{"formula": "In1 Mg1 Sc3", "sg": "Cmcm, no. 63", "case": "(001) slab, 9.3 Å thin film", "xc": "BEEF-vdW", "work function [eV]": 3.71}
{"formula": "Ni2 Pu2 Sn1", "sg": "P4/mbm, no. 127", "case": "(100) slab, 7.0 Å thin film", "xc": "optPBE-vdW", "remark": "not the ground state", "computed band-gap energy [eV]": 0.00}
{"formula": "ordered Ge3.5Si1.5C2", "sg": "Cm, no. 8", "case": "neutral Ge self-interstitial, 42 atoms per supercell, pure elements as reference", "xc": "DFT (r2SCAN)", "energy of formation [eV]": 2.29}
{"formula": "Co1 Ir2 Ti4", "sg": "R-3m, no. 166", "case": "(0001) slab, 13.8 Å thin film", "xc": "DFT (r2SCAN)", "average nearest-neighbour interatomic distance [Å]": 2.562, "slab thickness d between the centres of the outermost atoms [Å]": 12.03, "shortest nearest-neighbor distance [Å]": 2.503}
{"formula": "Ga4 Mg1 V2", "sg": "I4/mmm, no. 139", "case": "neutral Ga vacancy, 28-atom supercell", "xc": "HISS", "density of states N(E) averaged over approximately E_F ± 0.4 eV [states/eV per atom]": 0.324}
{"formula": "Co3Ni4Al7", "sg": "P4mm", "case": "Fe substituting for Al (site 1 of 7), 7.14% Fe", "xc": "DFT (r2SCAN)", "spin polarisation in the vicinity of the Fermi level [%]": -5.25, "largest local spin magnetic moment μ_spin [μ_B]": 3.095}
{"formula": "Ge3 Lu3 Ru2", "sg": "Cmcm, no. 63", "case": "(010) slab, 10.5 Å thin film", "xc": "DFT (PBEsol)", "work function [eV]": 3.29}
{"formula": "Ag1 Pd1 Sc1", "sg": "Cmcm, no. 63", "case": "(001) slab, 10.7 Å thin film", "xc": "vdW-DF-cx", "density of states N(E) averaged over approximately E_F ± 0.2 eV [states/eV per atom]": 0.630}
{"formula": "Br6 Cr1 Mg1 Rb1", "sg": "P312, no. 149", "xc": "HISS", "largest local spin magnetic moment μ_spin [μ_B]": 3.057}
{"formula": "Co6 Ta1 Ti5", "case": "(010)-oriented film, around 12 Å thick, {110} surface in the parent cubic setting, substitutional Ni on the outermost Co sites", "xc": "DFT (PBEsol)", "work function [eV]": 4.08}
{"formula": "LuCuSi", "sg": "P63/mmc", "case": "(11-20) surface, 4.1 Å film", "xc": "optB88-vdW", "remark": "doubtful: it includes the strain energy of another functional's geometry", "specific surface energy [J/m²]": 1.56}
{"formula": "SrPo (strontium polonide)", "sg": "Fm-3m, no. 225", "case": "Se substituting for Po, 1-in-16 replacement", "xc": "DFT (r2SCAN)", "computed maximum gap around the Fermi energy [eV]": 2.014, "computed HOMO-LUMO energy gap ΔE_HL [eV]": 2.014}
{"formula": "ordered Zr0.25Ti0.75Se2", "case": "neutral Zr antisite on the Ti site in a sheet, 36 atoms per supercell, pure elements as reference", "xc": "hybrid DFT (HSE06)", "remark": "doubtful: it includes the strain energy of another functional's geometry", "energy of formation [eV]": -0.76}
{"formula": "DyNbO4", "sg": "C2/c", "xc": "hybrid DFT (HSE06)", "magnetization M [μB per atom]": 0.83}
{"formula": "Pd2 Pt3 Zn4", "sg": "P-3m1, no. 164", "case": "(10-10) slab, 11.1 Å thin film", "xc": "hybrid DFT (HSE06)", "remark": "doubtful: it includes the strain energy of another functional's geometry", "specific surface energy [J/m²]": 1.62}
{"formula": "SrAl4O7 (strontium dialuminate)", "sg": "C2/c, no. 15", "case": "As substituting for Al (site 1 of 2), 1-in-16 replacement", "measured": "SrAl4O7 (C2/c): optical gap = 5.11 eV (powder, doped with 15% Dy3+, combustion synthesis, UV absorption)", "xc": "HISS", "computed maximum gap around the Fermi energy [eV]": 5.617, "computed HOMO-LUMO energy gap ΔE_HL [eV]": 5.617}
{"formula": "Ti2Sn", "sg": "P63/mmc", "case": "Lu substituting for Ti (11-fold site), 1 in 24", "xc": "r2SCAN+SOC", "remark": "doubtful: it includes the strain energy of another functional's geometry", "substitution energy [eV]": 0.49}
{"formula": "CuInSn", "sg": "P4/nmm", "case": "neutral Cu-on-Sn antisite, 24-atom cell, from the pure elements", "xc": "OFR2", "remark": "doubtful: it includes the strain energy of another functional's geometry", "energy of formation [eV]": 0.61}
{"formula": "Au1 Co1 F6", "sg": "P-1, no. 2", "case": "2D sheet, 1 ML", "xc": "HSE12", "electron affinity χ [eV]": 6.89}
{"formula": "Sc3 Te4", "sg": "Pbam, no. 55", "case": "neutral Sc vacancy (site 2 of 2), 28-atom supercell", "xc": "DFT (r2SCAN)", "density of states N(E) averaged over approximately E_F ± 0.4 eV [states/eV per atom]": 0.159}
{"formula": "B1 Be2 F2 H4 N1 O3", "sg": "R3, no. 146", "case": "Sn substituting for B, 1-in-4 replacement", "measured": "undoped B1 Be2 F2 H4 N1 O3 (R32): optical gap = 8.12 eV (UV absorption edge)", "xc": "DD-RSH-CAM", "remark": "doubtful", "computed maximum gap around the Fermi energy [eV]": 4.908}
{"formula": "TaWS3Se", "sg": "Pm", "case": "sheet, 1 layer", "xc": "HSE06+D3(BJ)", "density of states N(E) averaged over approximately E_F ± 0.2 eV [states/eV per atom]": 0.274}
{"formula": "Ta5Nb4Pt", "sg": "P4/mmm", "xc": "DFT (r2SCAN)", "lattice parameter a [Å]": 3.310, "cell length c [Å]": 16.17, "density [g/cm3]": 13.79, "average nearest-neighbour interatomic distance [Å]": 2.837, "shortest nearest-neighbor distance [Å]": 2.821}
{"formula": "Au2 Mg1 Sc3", "sg": "P4/mmm, no. 123", "xc": "rMS-RPBEl", "density of states N(E) averaged over approximately E_F ± 0.4 eV [states/eV per atom]": 0.784}
{"formula": "CuZnAs", "sg": "F-43m", "case": "(110) surface, 4.1 Å film", "xc": "DFT (LDA)", "remark": "doubtful: it includes the strain energy of another functional's geometry", "specific surface energy [J/m²]": 0.74}
{"formula": "Cr1 Mo2 N2 Ta1", "sg": "P4mm, no. 99", "case": "W substituting for Ta, 1-in-4 replacement", "xc": "hybrid DFT (HSE06)", "remark": "doubtful", "largest local spin magnetic moment μ_spin [μ_B]": 2.521}
{"formula": "Al1 In2 P3", "sg": "Cmc2_1, no. 36", "case": "(110) slab, 11.9 Å thin film", "xc": "hybrid DFT (HSE06)", "VBM depth below vacuum [eV]": 5.86}
{"formula": "Fe4Ni", "case": "(10-11) film, about 8 Å thick ({733} on the underlying cubic axes), with Ru for the outermost Fe", "xc": "DFT (PBEsol)", "average nearest-neighbour interatomic distance [Å]": 2.366, "thickness d from the bottommost to the topmost atom [Å]": 8.308, "separation between a replacement atom and the closest atom in the rest of the thin film [Å]": 2.354}
{"formula": "Cu2I3", "sg": "Cc", "case": "Zn substituting for Cu (site 2 of 2), 1 in 12", "xc": "DFT (PBEsol)", "substitution energy [eV]": -1.08}
{"formula": "Ba4 Mn1 O8 Ta1", "sg": "Cmmm, no. 65", "case": "neutral O vacancy (next to 1 Mn and 1 Ta), 28 atoms per supercell, pure elements as reference", "xc": "DFT (PBEsol)", "energy of formation [eV]": 5.32}
{"formula": "Si4 Ti3 W2 Zr1", "sg": "Amm2, no. 38", "xc": "DFT (PBEsol)", "formation energy from the elements [eV/atom]": -0.74}
{"formula": "Ag4 La1 Mg5", "sg": "P4/mmm, no. 123", "xc": "DFT (r2SCAN)", "formation energy from the elements [eV/atom]": -0.18}